DFT results

| Compound | Symmetry | System | observed | Functional | Remark | Result |
|---|---|---|---|---|---|---|
| half-Heusler ErNiBi | No. 216 | - | - | HSE06 | - | net moment 1.0 μB per atom |
| MnPtRh2 | No. 123 | 2.5 GPa | - | optB88-vdW | - | net moment 0.8 μB per atom |
| AsRhF6 | R-3 | - | - | HSE06 | - | theoretical band gap 3.3 eV |
| Ta2CrFeRu2 | C2/m | +4.5% uniaxial strain along [100] | - | LDA (VWN) | - | net moment 0.2 μB per atom |
| Sr2FeMoSe6 | No. 225 | - | - | PBEsol | - | theoretical band gap 0.0 eV |
| Al5AsSe4 | Immm | - | - | AM05 | - | density of states within about 0.2 eV of the Fermi level 0.313 states/eV per atom |
| TaRuFeAl | No. 216 | - | - | HISS | - | theoretical band gap 1.5 eV |
| InGa2 | No. 139 | biaxial ε∥ = +2%, (001) plane | - | r2SCAN+SOC | doubtful: the k-mesh, or the interpolation on it, may be too coarse | energy relative to the unstrained cell 5.434 meV/atom; mean in-plane stress, positive in tension 1.652 GPa |
| Sc4GeSe3 | Fmmm | - | - | LDA | - | density of states within about 0.4 eV of the Fermi level 0.434 states/eV per atom |
| Sr2SbTaO6 | Fm-3m | at 6 GPa | - | LAK | - | theoretical smallest direct gap 1.567 eV |
| SrCaIrPtSn4 | No. 38 | biaxial ε∥ = -1%, (001) plane | - | HISS | - | density of states within about 0.2 eV of the Fermi level 0.280 states/eV per atom; energy relative to the unstrained cell 3.026 meV/atom; mean in-plane stress, positive in tension -2.171 GPa |
| KMnF2Cl2 | No. 123 | - | - | PBEsol | - | density of states within about 0.2 eV of the Fermi level 0.135 states/eV per atom; spin polarisation near the Fermi level 100 %; largest spin moment on one atom 3.295 μB |
| C38H40Cl6N6O2S2 | No. 2 | - | volume 11.05 Å³/atom (173 K, diffraction) | PET-OMAD-S+D3(BJ) (machine-learned potential) | - | volume 10 Å³ per atom |
| BaSr3O4 | No. 221 | - | - | LDA | - | theoretical smallest direct gap 2.147 eV |
| borazine (BNH2) | - | 0.5 GPa | BNH2 (P43212) at ambient pressure: volume 10.14 Å³/atom (diffraction) | rVV10 | - | volume 9 Å³ per atom |
| VPt3 | Pm-3m | +3% biaxial strain in the (001) plane | unstrained VPt3 (Pm-3m): volume 14.49 Å³/atom (diffraction) | r2SCAN-L | - | volume 15 Å³ per atom |
| CuWS4 | No. 13 | 2 GPa | - | r2SCAN+SOC | - | volume 18 Å³ per atom |
| OsRuRh8 | No. 10 | biaxial ε∥ = -2%, (100) plane | - | HSE06 | doubtful: the average over energy may be far from the value at the Fermi level itself, and can even change the other way | density of states within about 0.2 eV of the Fermi level 0.816 states/eV per atom |
| Na2Bi2O2SSe | No. 8 | - | - | r2SCAN | - | mean electron mass 0.30 electron masses |
| V4Rh4As3P | No. 6 | - | - | PBEsol | - | density of states within about 0.4 eV of the Fermi level 0.730 states/eV per atom; spin polarisation near the Fermi level 25.80 %; largest spin moment on one atom 0.876 μB |
| La2Ni2O5 | No. 15 | - | - | PBEsol | - | density of states within about 0.4 eV of the Fermi level 0.261 states/eV per atom; spin polarisation near the Fermi level -37.17 %; largest spin moment on one atom 0.940 μB |
| TiMoAs2 | No. 26 | - | - | PBEsol | - | volume 16 Å³ per atom |
| AsSeI | No. 12 | - | - | AK13 | - | mean electronic relative permittivity 9.993; long-wavelength refractive index (mean over directions) 3.161 |
| CrIrTe | No. 63 | 4 GPa | - | r2SCAN+D3(BJ) | - | bulk modulus 93 GPa |
| NbMoWPt2Si6 | No. 1 | P1 chemical order, 0% hetero-pairs | - | PBEsol | - | energy relative to the Cm order -2.835 meV/atom |
| Ag3SO4F | No. 215 | - | - | SevenNet-0 (machine-learned potential) | - | volume 15 Å³ per atom |
| SnO2 | I4/m | - | SnO2 (P42/mnm): band gap 3.5 eV (n-type electrode) | r2SCAN+rVV10 | - | theoretical band gap 2.5 eV |
| BeGa2SiN4 | I-42m | - | - | PBEsol | without LO-TO splitting | top optical phonon 782 cm⁻¹ |
| GaAl2B2As5 | No. 160 | - | - | PBEsol | - | volume 19 Å³ per atom |
| TiPtPb | No. 216 | - | - | r2SCAN | - | volume 21 Å³ per atom |
| Ag3In5 | No. 47 | - | - | optB88-vdW | - | theoretical band gap 0.0 eV |
| Ni3In | Pm-3m | +1.5% shear strain between [001] and [110] | unstrained Ni3In (P63/mmc): band gap 0 eV (a metal, no gap) | HSE06 | - | theoretical band gap 0.0 eV |